{"formula": "PtSr₂Sb₂", "sg": "C2/m, No. 12", "xc": "r2SCAN+rVV10", "plasma frequency [eV]": 2.32, "rms Fermi velocity [×10⁵ m/s]": 3.28, "resistivity times mean free path [×10⁻¹⁶ Ω m²]": 37.1, "lowest plasma frequency [eV]": 1.60, "highest plasma frequency [eV]": 2.99, "resistivity times mean free path along best axis [×10⁻¹⁶ Ω m²]": 28.7}
{"formula": "AgSeBr₄", "sg": "C2/c, No. 15", "xc": "r2SCAN+rVV10", "states at the Fermi level per eV per atom of its element (Ag 4d)": 0.17, "states at the Fermi level per eV per atom of its element (Se 4p)": 0.66, "states at the Fermi level per eV per atom of its element (Br 4p)": 0.21}
{"formula": "In₅AuTe₈", "sg": "P4̄2m, No. 111", "xc": "r2SCAN+rVV10", "computed least direct gap with spin-orbit coupling [eV]": 0.41, "observed": "In5AuTe8 (alloy, P-42c): band gap 0.77 eV (UV-vis absorption)"}
{"formula": "C12H11Cl2N3Zn", "sg": "P-1", "xc": "r2SCAN+rVV10", "distance to the next valence band [eV]": 0.12}
{"formula": "SnAcCsS₄", "sg": "P2₁/m, No. 11", "xc": "r2SCAN+rVV10", "energy above hull [meV/atom]": 5, "cohesive energy [eV/atom]": 4.45, "density [g/cm³]": 4.57, "formation energy with spin-orbit coupling [eV/atom]": -1.538}
{"formula": "CoFeZr₂", "sg": "Fm3̄m, No. 225", "xc": "r2SCAN", "reflectance (450 nm) [%]": 51, "reflectance (550 nm) [%]": 51, "reflectance (633 nm) [%]": 53, "reflectance (650 nm) [%]": 52}
{"formula": "LaBr₂Cl", "sg": "P2₁/m, No. 11", "xc": "r2SCAN+rVV10", "energy above hull [meV/atom]": 0.0, "cohesive energy [eV/atom]": 4.62, "density [g/cm³]": 4.75}
{"formula": "Co₆Zn₄MgO₁₆", "sg": "Cm, No. 8", "xc": "r2SCAN+U", "mean Bader basin volume (Mg) [Å³]": 4.5, "mean Bader basin volume (Zn) [Å³]": 9.9, "mean Bader basin volume (Co) [Å³]": 7.0, "mean Bader basin volume (O) [Å³]": 11.3}